Q: What does LDA give for Pb4SSe3 in No. 25 (remark: doubtful: the gap is so narrow that the bands may be inverted)?
A: The hole effective mass (harmonic mean over directions) is 0.111 m₀.

Q: What does PET-OMat-S (machine-learned potential) give for GeS2Sn in No. 8?
A: The Hill shear modulus is 19.36 GPa, the Hill-averaged Young's modulus is 48.85 GPa, the Poisson's ratio (Voigt–Reuss–Hill average) is 0.261, the vL (polycrystal) is 3.635 km s⁻¹, the polycrystalline shear wave velocity is 2.066 km s⁻¹ and the θD from elastic constants is 239.1 K.

Task: estimate the PBEsol result for MnNiTe4Zn2 in No. 25 (remark: doubtful: the k-mesh, or the interpolation on it, may be too coarse).
Answer: magnetic moment per atom 0.41 Bohr magnetons per atom

Q: What does PET-OMAD-S (machine-learned potential) give for sulvanite-type Cu3TaTe4?
A: The atomic volume is 25.2 A^3/atom.

Q: What does HSE06@PBE give for cubic Ba2BiO6Ta in No. 225 (-1% uniaxial strain along [001])?
A: The calculated direct band gap is 3.830 eV.
When Ba2BiO6Ta (R-3) is measured, the band gap is 3.2 eV (film, 40 nm, optical absorption).

Task: estimate the r²SCAN0 result for As3GaIn2 in No. 156.
Answer: calculated direct band gap 1.167 eV

Task: estimate the HSEsol result for a sheet of BiSbSTe2.
Answer: EA 4.36 eV

Q: What does MACE-MPA-0 (machine-learned potential) give for CaHfO6PbTi in No. 6 (at 6 GPa)?
A: The atomic volume is 12.9 A^3/atom.

Q: What does PBE give for Fe2P-type BaI2?
A: The a is 9.229 angstrom, the lattice constant c is 5.253 angstrom, the density is 5.029 g/cc and the average nearest-neighbour interatomic distance is 3.578 angstrom.
As measured, BaI2 (P-62m) has a = 9.147, c = 5.173 Å (anti-Fe2P type, powder, high-pressure form). As measured, BaI2 (Pnma) has a density of 5.1 g/cm³ (298 K).

Task: estimate the r2SCAN result for Cl3In4P3 in No. 2.
Answer: N(E) within ~0.2 eV of EF 0.332 states/eV per atom

Q: What does PET-OMAD-S (machine-learned potential) give for AlF4Tl in No. 123 (+3% uniaxial strain along [001])?
A: The atomic volume is 14.4 A^3/atom.
Measurements on unstrained AlF4Tl (P4/mmm) find a volume of 14.23 Å³/atom (diffraction).

Task: estimate the r2SCAN result for K2Fe2Nb4O13 in C2/m.
Answer: maximum local spin moment 3.670 μ_B